Calculated properties

At the HSE06 with spin-orbit coupling level, HgW2S4 (P-3m1) shows an excess of the least direct gap over the band gap by HSE06 with spin-orbit coupling of 0.00 eV and a narrowing of HSE06's band gap by spin-orbit coupling of 0.00 eV.

According to r2SCAN+rVV10, lead selenate (C2/c) has a bulk modulus of 80 GPa.

At the r2SCAN+rVV10 level, Ni2SnI6 (R3m) shows a shear modulus of 10 GPa and a Young's modulus of 25 GPa.

According to r2SCAN, FeNi3 (Cmmm) has a largest atomic moment of 3.12 μB, a magnetisation of 1.38 T, a size of the spin polarisation at Fermi level of 61 % and a lead of parallel spins over the best other order of 48 meV per magnetic atom. As measured, FeNi3 (Pm-3m) has an ordered moment of 2.97 μB (for Fe, neutron diffraction). As measured, FeNi3 (fcc) has a saturation magnetisation of 1.265 T (300 K).

According to HSE06, Ti2Fe2Os2AlSb (P-4m2) has a theoretical least direct gap of 1.44 eV and a theoretical band gap with spin-orbit coupling of 1.39 eV.

At the r2SCAN level, the (0001) surface of Sc2Hf3O3 (P63/mmc) shows a surface energy of 0.88 J/m2.

According to r2SCAN, Y2Sc2SnSiO (C2/m) has a largest atomic moment of 0.20 μB, a magnetisation of 0.12 T, a size of the spin polarisation at Fermi level of 2 % and a lead of parallel spins over the best other order of 5 meV per magnetic atom.

According to r2SCAN, the (100) surface of Sr4Sn2RuO10 (P21/c) has a surface energy of 0.75 J/m2.